Computed values

According to r2SCAN, hexagonal MgIn<sub>2</sub>As<sub>2</sub> (P6<sub>3</sub>/mmc) has a bulk modulus B of 55 GPa.
As measured, CaFeO3 (Pnma) has an ordered moment of 3.5 μB (for Fe, the larger of two Fe moments, in a spiral model, at 15 K, by neutron diffraction, on a powder). According to HSE06, CaFeO3 (P-1) has a magnitude of the largest Fe magnetic moment within atomic spheres of 3.22 μ_B.